Simulation summary

Crystal  Symmetry  System  Functional  Remark  Result  experiment
CsGdZnTe3  Cmcm  -  r2SCAN meta-GGA  in its own antiferromagnetic order  total magnetic moment per atom 0.00 μB per atom  -
Li3BO3  P21/c  -  PBE0  -  theoretical band gap 7.98 eV  -
Rb3Ti3O20P5  Pca21  -  r²SCAN+rVV10  -  E_coh 5.77 eV per atom  -
Sn5Ba  P6/mmm  -  revPBE+D3  -  longitudinal wave velocity vl 3.13 km/s; transverse speed of sound 1.69 km/s; θD 181 K  Debye temperature 182.5 K (hexagonal, AlB2-derived variant, single crystal, calorimetric, relaxation heat capacity)
alpha-MnS  Fm-3m  -  r²SCANh  -  theoretical band gap 2.76 eV  -
MgSrF4  P21  -  B3LYP  -  lattice parameter a 7.623 Å; cell length b 17.013 Å; c 7.863 Å; interaxial angle β 104.87 degrees  -
AgCs2F4  Cmce  -  optB88-vdW  in its own antiferromagnetic order  total magnetic moment per atom 0.00 μB per atom  saturation moment per atom 0.1286 μB (saturation magnetization)
rock-salt RbBr  -  -  r2SCAN meta-GGA  -  E_f -1.98 eV per atom  formation enthalpy -389.2 kJ/mol (298 K, thermochemical table)
SrCu2O2  I41/amd  -  GGA-PBE  -  cell volume per atom 15.1 Å³ per atom  -
Sr2V3O18Se5  Pnma  on the r2SCAN+U structure  mTASK  -  theoretical band gap 2.31 eV  -
BaNd2CuO5  P4/mbm  -  HSE06+D3  of the electrons alone, at long wavelengths  n 2.11; optical anisotropy Δn 0.0221  -
WOF4  P-1  -  revPBE  it relaxed far from the starting structure  theoretical direct band gap 4.73 eV  -